Simulation summary

cubic Ba2TiMnO6 (Fm-3m, #225) by r2SCAN (remark: not the ground state; doubtful: it includes the strain energy of another functional's geometry) → ΔE_f -3.0 eV/atom
orthorhombic Nb2Se5 (Pmmn, #59) by PBEsol → ΔE_f -0.4 eV/atom
tetragonal Li2CdSiTe4 (I-4, #82) by PBE → ΔE_f -0.5 eV/atom
hexagonal Ti6BSnSi (P-6, #174) by PBEsol → ΔE_f -0.6 eV/atom
tetragonal CoSi2 (I4/mmm, #139) by PW91 → ΔE_f -0.1 eV/atom [observed: CoSi2 (Fm-3m): formation enthalpy = -24.6 kcal/mol (298 K)]
cubic Ca2Si by r2SCAN → ΔE_f -0.5 eV/atom [observed: Ca2Si (Pnma): formation enthalpy = -168 kJ/mol, or -0.5804 eV/atom (powder, 298 K, Knudsen effusion mass spectrometry and microbalance)]
cubic NaBaHfBiO6 (F-43m, #216) by r2SCAN → ΔE_f -2.4 eV/atom
BaPbZr2O6 (Pm) by PBE (remark: doubtful: it includes the strain energy of another functional's geometry) → ΔE_f -3.0 eV/atom
hexagonal BiGaO3 (P63/mmc, #194) by PBEsol → ΔE_f -1.5 eV/atom
rhombohedral ordered AlTe0.5Se0.5 (R3m, #160) by PET-OMAD-S+D3(BJ) (machine-learned potential) → ΔE_f -0.4 eV/atom
trigonal TaWS3Te (P3m1, #156) by r²SCAN+D3(BJ)-ATM → ΔE_f -0.9 eV/atom
tetragonal SrPbTi2O6 (I-42m, #121) by revPBE (remark: doubtful: it includes the strain energy of another functional's geometry) → ΔE_f -2.5 eV/atom
hexagonal HfMoN2 (P-6, #174) by PBE (remark: doubtful: it includes the strain energy of another functional's geometry) → ΔE_f -1.0 eV/atom
trigonal NiZnGe2 (P-3m1, #164) by PBEsol → ΔE_f -0.2 eV/atom
tetragonal HfSnO4 (P-4m2, #115) by r²SCAN+rVV10 (remark: doubtful: it includes the strain energy of another functional's geometry) → ΔE_f -2.9 eV/atom
Sn2Ge3Si3 (P3m1) by PBE → ΔE_f 0.1 eV/atom
trigonal YAl2BN4 (P3m1, #156) by LDA (remark: doubtful: it includes the strain energy of another functional's geometry) → ΔE_f -1.2 eV/atom
monoclinic Sb4Bi3Br3 (C2/m, #12) by PET-OMat-S (machine-learned potential) → ΔE_f -0.1 eV/atom
trigonal VNbN (P3m1, #156) by PBEsol → ΔE_f -0.9 eV/atom
monoclinic CoPt3Ge2Si2 (Pm, #6) by PW91 (remark: doubtful: it includes the strain energy of another functional's geometry) → ΔE_f -0.5 eV/atom
hexagonal ZrMoTe4 (P-6m2, #187) by PBE (remark: doubtful: it includes the strain energy of another functional's geometry) → ΔE_f -0.5 eV/atom
rhombohedral MgAl2S2Se2 (R-3m, #166) by PBE+D3(BJ) → ΔE_f -1.1 eV/atom
VSi (Cmmm) by PBEsol → ΔE_f -0.4 eV/atom
trigonal Lu2ScZn9 (P-3m1, #164) by PW91 (remark: doubtful: it includes the strain energy of another functional's geometry) → ΔE_f -0.2 eV/atom